Cd2HgS3 (space group P3m1), +1% biaxial strain in the (0001) plane by DFT-PBE → mean atomic volume 27 Å³/atom
Pt3TeSSe4 (space group Cm) by r2SCAN+D3(BJ) → mean atomic volume 21 Å³/atom
In3Al3P5As (space group Pmm2) by DFT-PBE → mean atomic volume 24 Å³/atom
B1 PbSe, uniaxially strained by -1% along [111] by DFT-PBE → mean atomic volume 30 Å³/atom; vs expt.: unstrained PbSe (Fm-3m): volume = 28.45 Å³/atom (120 K, diffraction)
ordered Ge0.25Si0.75 (space group P-4m2), biaxially strained by -1.5% in the (100) plane by GFN1-xTB (tight binding) → mean atomic volume 22 Å³/atom
ordered ScIn0.5Ga0.5O3 (space group R3) by DFT-r2SCAN → mean atomic volume 11 Å³/atom
GeBi2Te4 (space group R3m), biaxially strained by -1.5% in the (0001) plane by optB88-vdW → mean atomic volume 34 Å³/atom; vs expt.: unstrained GeBi2Te4 (R-3m): volume = 29.61 Å³/atom (diffraction)
MgCdZn2S4 (space group P3m1), +1.5% uniaxial strain along [11-20] by DFT-PBE → mean atomic volume 22 Å³/atom